DFT results

1. Sr₂HfSnO₆ (strontium hafnium tin oxide) (I4/m, no. 87): DFT (LDA) volume per atom 13 A^3/atom
2. YNaAsBr (R3m, no. 160), under 6 GPa pressure: GW (G0W0 from PBE) computed Eg (direct) 2.700 eV
3. Pt-Zn-Sn compound Pt₃Zn₃Sn₂ (Pmm2, no. 25), +2% strain along the [100] axis, no transverse cell relaxation: DFT (LDA) N(E) within ~0.2 eV of EF 0.304 states/eV per atom
4. Ga₆AlN₇ (gallium aluminum nitride) (C2/m, no. 12), (100)-plane biaxial strain: -0.5%: HSE06@PBE computed E_gap 1.8 eV
5. Mn₂PCl (R-3m, no. 166): DFT (PBE) volume per atom 18 A^3/atom
6. Ga₄PAs₃ (Cm, no. 8): GFN1-xTB (tight binding) volume per atom 24 A^3/atom
7. ZnGeN₂ (P-6m2, no. 187): PBE+D3 N(E) within ~0.2 eV of EF 0.358 states/eV per atom, average electron speed at the Fermi level 3.272 10⁵ m/s
8. InAlAsBi (P3m1): PET-MAD-S 1.6 (machine-learned potential) volume per atom 30 A^3/atom
9. zinc-blende GaN (F-43m, no. 216): DFT (PBE) volume per atom 12 A^3/atom [observed: GaN (P63mc): volume 11.52 Å³/atom (diffraction)]
10. Li₂TaNbO₆ (lithium tantalum niobium oxide) (P4/m, no. 83), under 4 GPa pressure: DFT (PBEsol) volume change -2.442 %
11. Ru-Co-Ni compound RuCoNi₂ (Cc, no. 9), +2.4% strain along the [100] axis, no transverse cell relaxation: SevenNet-l3i5 (machine-learned potential) elastic strain energy 6.709 meV per atom, applied uniaxial stress (σ > 0 for tension) 7.431 GPa
12. LaCeH6 (R-3m), -3.6% biaxial strain in the (11-20) plane, other dimensions held: DFT (PBEsol) mean distance to the closest neighbouring atom 2.223 angstrom, distance from hydrogen to the closest atom in its first coordination shell 2.189 angstrom, maximum distance from H to its first-shell neighbors 2.710 angstrom
13. Mn-Zn-Tl compound Mn₃Zn₂Tl (P4/mmm, no. 123): DFT (PBE) ρ_calc 8.727 g/cm³, mean distance to the closest neighbouring atom 2.693 angstrom, lattice parameter a 3.127 angstrom, cell length c 9.731 angstrom, ⟨d⟩ from the Tl site to its 12 NNs 3.020 angstrom
14. cubic perovskite NiLaO₃, under 3 GPa pressure: DFT (PBEsol) volume per atom 11 A^3/atom [observed: NiLaO3 (R-3c) at ambient pressure: volume 11.25 Å³/atom (diffraction)]
15. Mo₃ReS₈ (molybdenum rhenium sulfide) (Pm, no. 6), (001)-plane biaxial strain: +1.6%: DFT (LDA) N(E) within ~0.4 eV of EF 0.265 states/eV per atom
16. PtSTe (P-6m2, no. 187): PBE+D3(BJ) volume per atom 21 A^3/atom
17. AlGe₂TaO₆ (Fm-3m, no. 225), under 2.5 GPa pressure: PET-OMat-S (machine-learned potential) volume per atom 11 A^3/atom
18. In₃P₂As (P3m1, no. 156): DFT (LDA) volume per atom 26 A^3/atom
19. Ta₃VW₂N₆ (tantalum vanadium tungsten nitride) (Pmm2, no. 25), (001)-plane biaxial strain: +3%: DFT (r2SCAN) N(E) within ~0.4 eV of EF 0.356 states/eV per atom, elastic strain energy 43.72 meV per atom, ⟨σ∥⟩ (tension positive) 21.59 GPa
20. Al₄SbAs₃ (P-43m, no. 215), (001)-plane biaxial strain: +1.5%: DFT (PBEsol) elastic strain energy 3.298 meV per atom, ⟨σ∥⟩ (tension positive) 1.435 GPa
21. In₂GaAl₂P₅ (indium gallium aluminum phosphide) (Cm, no. 8), (010)-plane biaxial strain: -1%: DFT (PBE) lattice parameter a 13.17 angstrom, b lattice parameter 4.041 angstrom, cell length c 9.744 angstrom, ρ_calc 3.734 g/cm³, mean distance to the closest neighbouring atom 2.406 angstrom, distance from phosphorus to the closest atom in its first coordination shell 2.363 angstrom
22. PbSe (lead selenide) (Cmcm, no. 63): rev-vdW-DF2 energy relative to the rock-salt phase 44.65 meV per atom
23. HgS (mercury sulfide) (P6₃mc, no. 186), +2% axial strain in the [11-20] direction: Stillinger-Weber (force field) elastic strain energy 2.092 meV per atom, applied uniaxial stress (σ > 0 for tension) 1.340 GPa
24. Au₃Ag₃Sb₂ (gold silver antimonide) (P-6m2, no. 187): DFT (LDA) (remark: doubtful: it includes the strain energy of another functional's geometry) formation enthalpy 0.0 eV per atom